Simulation summary

Within r²SCAN, In1 Zn1 in #194 is found to have a V/N of 21 Å³/atom.
Within r2SCAN+rVV10, As2 Ba1 Ca1 Mg1 in #36 is found to have a V/N of 28 Å³/atom.
Within GGA-PBEsol, Co3 Ge5 Tb2 in #72 is found to have a V/N of 16 Å³/atom.
Zr5Si3B in P63/mcm was studied in r²SCAN, where its V/N equals 18 Å³/atom.
Mg2Si2As3P in C2 was studied in HSEsol, where its V/N equals 22 Å³/atom.
CuSe3Br in Pmna was studied in r2SCAN+rVV10, where its V/N equals 25 Å³/atom. In the lab, it shows a volume of 24.80 Å³/atom (diffraction).
Within r²SCAN, B1 Ba1 Cu1 La1 O5 in #100 is found to have a V/N of 13 Å³/atom. In the lab, it shows a volume of 12.96 Å³/atom (diffraction).
Li1 Nd1 O2 in #14 was studied in r²SCAN, where its V/N equals 12 Å³/atom.
Within HSE, Cu1 P1 S1 in #62 is found to have a V/N of 18 Å³/atom.
alarsite (aluminum orthoarsenate) was studied in r2SCAN+rVV10, where its V/N equals 13 Å³/atom. In the lab, it shows a volume of 13.63 Å³/atom (293 K, diffraction).
Within r2SCAN+U, Cr2(PO4)(P2O7) in C2/c is found to have a V/N of 12 Å³/atom.
Hf2 S3 in #12 was studied in r²SCAN, where its V/N equals 20 Å³/atom.
Within r²SCAN, Co1 La1 Y2 in #62 is found to have a V/N of 27 Å³/atom.
Within r²SCAN, Al5 As3 S3 in #25 is found to have a V/N of 23 Å³/atom.
La2 Rh4 Zn3 in #166 was studied in r²SCAN, where its V/N equals 18 Å³/atom.
ordered Sr0.2Ca0.8O in #12 was studied in r2SCANh, where its V/N equals 14 Å³/atom.